{"compound": "La2RhSn4", "space_group": "P-1", "method": "r2SCAN", "enthalpy of formation [eV per atom]": -0.8}
{"compound": "PbI2", "space_group": "P31c", "method": "PBE", "magnetic moment [μ_B/atom]": 0.0}
{"compound": "TiVF6", "space_group": "P312", "method": "r2SCAN+U", "max. atomic moment [μB]": 2.13, "saturation magnetization [T]": 0.35, "energy advantage of parallel spin alignment over the best alternative arrangement [meV per magnetic atom]": 15}
{"compound": "Gd2Yb5O8", "space_group": "Cmmm", "method": "r2SCAN", "D_calc [g/cm³]": 9.81, "ΔE vs. competing phases [meV atom⁻¹]": 97, "atomisation energy per atom [eV per atom]": 5.99, "DOS at EF [per eV per atom]": 0.25}
{"compound": "SrTiF5", "space_group": "P212121", "method": "r2SCAN", "calculated smallest valence-to-conduction band separation at the same k-point [eV]": 1.09}
{"compound": "LaLuAg2Au2", "space_group": "Imm2", "method": "r2SCAN", "magnetic moment [μ_B/atom]": 0.0}
{"compound": "Sr2Ir2GeAs", "space_group": "P21", "method": "r2SCAN", "average volume per atom [Å³ per atom]": 24}
{"compound": "CsAgSe", "space_group": "Pnma", "method": "r2SCAN+rVV10", "average volume per atom [Å³ per atom]": 41}
{"compound": "Ba3VO3(BO3)", "space_group": "P21", "method": "r2SCAN+U", "remark": "the magnetic order is undecided", "max. atomic moment [μB]": 1.38, "saturation magnetization [T]": 0.13, "energy advantage of parallel spin alignment over the best alternative arrangement [meV per magnetic atom]": 0.0}
{"compound": "CsAlSeI2", "space_group": "Immm", "method": "r2SCAN", "r2SCAN-calculated ε_inf": 3.47}
{"compound": "Na3CrF6", "space_group": "P-31c", "method": "r2SCAN+U", "average volume per atom [Å³ per atom]": 13, "experimental value": "Na3CrF6 (P21/c): volume 12.39 Å³/atom (diffraction)"}
{"compound": "NiMoO3", "space_group": "R3c", "method": "r2SCAN+U", "max. atomic moment [μB]": 1.64, "saturation magnetization [T]": 0.00, "energy advantage of parallel spin alignment over the best alternative arrangement [meV per magnetic atom]": -49}
{"compound": "RuP4", "space_group": "C2/c", "method": "r2SCAN", "enthalpy of formation [eV per atom]": -0.5}
{"compound": "Na3MgNbO5", "space_group": "P-1", "method": "HSE06", "calculated smallest valence-to-conduction band separation at the same k-point [eV]": 5.26}
{"compound": "Ba2FeSnO6", "space_group": "I4/mmm", "method": "r2SCAN", "D_calc [g/cm³]": 6.77, "ΔE vs. competing phases [meV atom⁻¹]": 64, "atomisation energy per atom [eV per atom]": 5.20}
{"compound": "Sc2FeOs3", "space_group": "P63/mmc", "method": "r2SCAN", "average volume per atom [Å³ per atom]": 16}
{"compound": "KF", "space_group": "Fm-3m", "method": "PBE", "magnetic moment [μ_B/atom]": 0.0}
{"compound": "Sn3Ge2O10", "space_group": "P42/mnm", "method": "r2SCAN", "D_calc [g/cm³]": 6.69, "ΔE vs. competing phases [meV atom⁻¹]": 41, "atomisation energy per atom [eV per atom]": 4.87}
{"compound": "Li5Cu2Al", "space_group": "R-3m", "method": "PBE", "magnetic moment [μ_B/atom]": 0.0}
{"compound": "Cs2KCrF6", "space_group": "Fm-3m", "method": "PBE", "average volume per atom [Å³ per atom]": 19, "experimental value": "volume 18.25 Å³/atom (diffraction)"}
{"compound": "NaCuMn2F8", "space_group": "P2", "method": "r2SCAN", "D_calc [g/cm³]": 3.96, "ΔE vs. competing phases [meV atom⁻¹]": 15, "atomisation energy per atom [eV per atom]": 4.19}
{"compound": "hexagonal Ge2Sb2Te5", "space_group": "P-3m1", "method": "r2SCAN+D4", "D_calc [g/cm³]": 6.31, "experimental value": "density 6.441 g/cm³ (trigonal, X-ray density)"}
{"compound": "alpha-LiAlO2", "method": "r2SCAN", "magnetic moment [μ_B/atom]": 0.0}
{"compound": "LiMn2O4", "space_group": "Pmn21", "method": "r2SCAN+U", "max. atomic moment [μB]": 3.25, "saturation magnetization [T]": 1.19, "spin polarization ratio at the Fermi energy (absolute value) [%]": 100, "energy advantage of parallel spin alignment over the best alternative arrangement [meV per magnetic atom]": 28}
{"compound": "Fe2Ga2GeN5", "space_group": "C2", "system": "transition: Néel", "method": "r2SCAN linear response, Monte Carlo", "AFM transition temperature T_N from linear-response Jij [K]": 507}
{"compound": "Sr2CrOsO6", "space_group": "R32", "method": "r2SCAN+U", "magnetic moment [μ_B/atom]": 0.0, "experimental value": "Sr2CrOsO6 (R-3): saturation moment per atom 0.022 μB (polycrystal, 4.5 K, vibrating-sample magnetometry up to 35 T)"}
{"compound": "NpRhIn5", "space_group": "P4/mmm", "method": "r2SCAN", "enthalpy of formation [eV per atom]": -0.5}
{"compound": "Ba2Ni5O10Br2", "space_group": "P-1", "method": "r2SCAN+rVV10", "D_calc [g/cm³]": 4.59, "ΔE vs. competing phases [meV atom⁻¹]": 41, "atomisation energy per atom [eV per atom]": 4.67}
{"compound": "CsMnInF6", "space_group": "F-43m", "method": "r2SCAN+U", "average volume per atom [Å³ per atom]": 17}
{"compound": "U2AsP", "space_group": "C2/c", "method": "r2SCAN+rVV10", "magnetic moment [μ_B/atom]": 0.0}
{"compound": "CdCr2Se3S", "space_group": "Imm2", "method": "r2SCAN", "D_calc [g/cm³]": 5.30, "ΔE vs. competing phases [meV atom⁻¹]": 8, "atomisation energy per atom [eV per atom]": 3.53}
{"compound": "GdThGe4", "space_group": "P6/mmm", "method": "r2SCAN", "magnetic moment [μ_B/atom]": 0.0}